According to PW91, the (010) surface plane of silver sulfide AgS (C2/c, #15) (film thickness 4.2 Å) has a surface energy of 0.72 J/m2.
At the PBE level, the (010) surface of LaSeBr (Pnma) (9.0 Å film) shows an ionization energy of 6.32 eV.
At the PBE level, a neutral F vacancy (site 1 of 3) in magnesium iron fluoride Mg3FeF8 (Cmmm, #65) (supercell size: 24 atoms) shows a net spin moment of the cell of 7 μB and a largest spin moment on one atom of 3.827 μB.
According to PBE+D3, ordered In0.5Ga0.5Se (P6_3mc, #186) has a mean electron effective mass of 0.08 m_e.
At the r²SCAN level, a neutral O vacancy (site 3 of 3) in o-P2O5 (supercell size: 42 atoms) shows a calculated widest gap near the Fermi level of 4.669 eV and a calculated gap between filled and empty levels of 4.669 eV. As measured, undoped P2O5 (amorphous) has an optical gap of 8.6 eV (UV absorption edge).
At the PET-OMAD-S (machine-learned potential) level, the (110) surface of rock-salt PbSe (Fm-3m) (8.8 Å film) shows a surface energy of 0.33 J/m2.
At the r²SCAN level, a neutral In-on-P antisite (site 6 of 8) in In3Al5P8 (Cm) (32-atom cell, from the pure elements) (remark: doubtful: it includes the strain energy of another functional's geometry) shows a formation energy of 3.79 eV.
According to PBE, a neutral Si vacancy (next to 2 Si, 3 Ti and 4 Zr) in ZrTiSi2 (Pmn21) (32-atom cell, from the pure elements) has a formation energy of 2.77 eV.
According to EAM (force field), the face-centered cubic Mg (311) surface (film thickness 6.8 Å) has a surface energy of 0.45 J/m2. In the lab, Mg (P63/mmc) shows a mean surface energy of 0.79 J/m².
According to r²SCAN, substitutional Fe on the Mn site in Mn2AlB2 MAB phase (Cmmm, #65) (1 of 10 replaced) has a density of states within about 0.4 eV of the Fermi level of 0.359 states/eV per atom, a spin polarisation near the Fermi level of 35.33 %, a net spin moment of the cell of 5.722 μB and a largest spin moment on one atom of 1.674 μB.
At the PBEsol level, substitutional In on the Pb site (site 3 of 3) in Mg3Pb3S5Se (P3m1, #156) (1 of 12 replaced) shows a net spin moment of the cell of 0.998 μB and a largest spin moment on one atom of 0.235 μB.
At the PBE level, a neutral Ta vacancy in tantalum molybdenum nitride TaMo3N4 (P-3m1, #164) (supercell size: 32 atoms) shows a density of states within about 0.4 eV of the Fermi level of 0.387 states/eV per atom.
According to PBEsol, the LiNbO3-type MgSiO3 (11-20) surface (film thickness 9.8 Å) (remark: doubtful: it includes the strain energy of another functional's geometry) has a surface energy of 1.45 J/m2.
According to HSEsol, a two-dimensional crystal of SiS2 has an ionization energy of 7.38 eV.
According to HSE06@PBE, the (010) surface of GaAl2P3 (Imm2) (11.6 Å film) has an electron affinity of 4.06 eV.
At the PBE+D3 level, the (110) surface of MgZnO2 (P4/mmm) (4.2 Å film) shows a calculated band gap of 1.29 eV. Measurements on MgZnO2 (alloy, P63mc) find a band gap of 4.5 eV (film).